Computed values

A15 Nb3Au, Ca-for-Au substitution (Ca_{Au}), 1-in-8 replacement / GGA-PBEsol / substitution energy 3.53 eV
LiAg2SbSe4 in I-4, Cd-for-Ag substitution (Cd_{Ag}) (site 2 of 2), 1-in-8 replacement / vdW-DF-C09 / computed widest gap in the density of states around E_F 0.627 eV / computed energy separation between the highest filled and lowest empty states 0.000 eV
LaScZn2(110) surface in P4/mmm, d_slab = 9.7 Å / AM05 (remark: doubtful: it includes the strain energy of another functional's geometry) / surface formation energy 1.26 J/m^2
La3AgO6(110) surface in P2/m, d_slab = 12.7 Å / HSEsol / computed energy band gap 2.43 eV
La3RuIn, (10-10)-oriented slab, thickness: approx. 13 Å, indexing: ordered cell, substitution: Sc for outermost La / GGA-PBEsol / WF 3.25 eV
InAl2P2As in Cm / LAK (remark: doubtful: it includes the strain energy of another functional's geometry) / formation energy per atom -0.61 eV per atom
RhPd in P-3m1 / r²SCAN / near-Fermi-level density of states (DOS, window half-width ≈ 0.2 eV) 1.858 states/eV per atom / ⟨v_F⟩ 2.708 10⁵ m/s
Ba3Hf2ZrO9 in P-3m1, Ta-for-Hf substitution (Ta_{Hf}), 1-in-6 replacement / GGA-PBEsol / substitution energy 2.36 eV
Nb2CoIrPb2 in P-4m2 / HSE / average electron effective mass 0.86 m_e
Ba2Ag3In4Ga in P-4m2, neutral Ag vacancy (V_{Ag}) (4-fold site), supercell of 30 atoms / HSE / near-Fermi-level density of states (DOS, window half-width ≈ 0.4 eV) 0.459 states/eV per atom
ZrNbFe2P2 in Pmn21 / r²SCAN / formation energy per atom -0.87 eV per atom
Hf3TiN4Se2 in Cm / r²SCAN / hole effective mass (harmonic mean over directions) 0.496 m_e / mixing energy relative to Ti2N2Se and Hf2N2Se in the P-3m1 structure 15.26 meV per atom
LiInSe2(10-10) surface in R-3m, d_slab = 11.2 Å / OFR2 (remark: doubtful: it includes the strain energy of another functional's geometry) / surface formation energy 0.85 J/m^2
Ta3Mn7FeAl in P3m1, neutral Ta vacancy (V_{Ta}) (next to 3 Al, 3 Fe, 9 Mn and 1 Ta), supercell of 36 atoms / r2SCAN+rVV10 / near-Fermi-level density of states (DOS, window half-width ≈ 0.4 eV) 0.912 states/eV per atom / spin polarization around the Fermi energy 15.12 % / net spin magnetic moment per cell 37.45 Bohr magnetons / maximum site-projected spin moment 2.146 Bohr magnetons
NbAu2(11-20) surface in P6/mmm, d_slab = 11.6 Å / HISS (remark: doubtful: it includes the strain energy of another functional's geometry) / surface formation energy 2.13 J/m^2
La2Pd3ZnSn4 in C222, Ge-for-Sn substitution (Ge_{Sn}) (site 1 of 3), 1-in-12 replacement / HSE / near-Fermi-level density of states (DOS, window half-width ≈ 0.4 eV) 0.351 states/eV per atom
LaVO4(100) surface in P4/nbm, d_slab = 5.7 Å / HSE / computed energy band gap 4.92 eV [measured: bulk LaVO4 (monoclinic monazite, P21/c): band gap = 3.5 eV (powder)]
CaNi4Sb2 in I4/mcm / r²SCAN / lattice parameter a 7.700 angstrom / cell parameter along the c axis 7.640 angstrom / crystal density 7.600 g/cm³ / mean NN distance 2.591 angstrom / minimum interatomic distance 2.509 angstrom
monoclinic In2Ge2O7, Li-for-Ge substitution (Li_{Ge}), 1-in-6 replacement / HSE / lattice parameter a 6.568 angstrom / cell parameter along the b axis 8.866 angstrom / cell parameter along the c axis 5.060 angstrom / avg. dopant–NN distance (4 neighbors) 1.840 angstrom / lattice volume change on a per-atom basis 0.984 %
LaPtNiAl in R3m, Fe-for-Al substitution (Fe_{Al}), 1-in-8 replacement / GGA-PBEsol / substitution energy 1.68 eV
AuTlBr4 in C2/m, free-standing 2D crystal, 2 ML / HSE / computed direct gap E_g,dir 1.871 eV
Mn2AlSi in P4/mmm / HSE / near-Fermi-level density of states (DOS, window half-width ≈ 0.2 eV) 0.312 states/eV per atom / spin polarization around the Fermi energy -79.43 % / maximum site-projected spin moment 1.559 Bohr magnetons
La3Bi2Te in P-3m1 / GGA-PBEsol / softest optical mode frequency at q = 0 (negative if unstable) 62.53 cm-1
BiF2Cl(001) surface in Cmcm, d_slab = 7.2 Å / HSEsol / conduction band minimum below the vacuum level 4.42 eV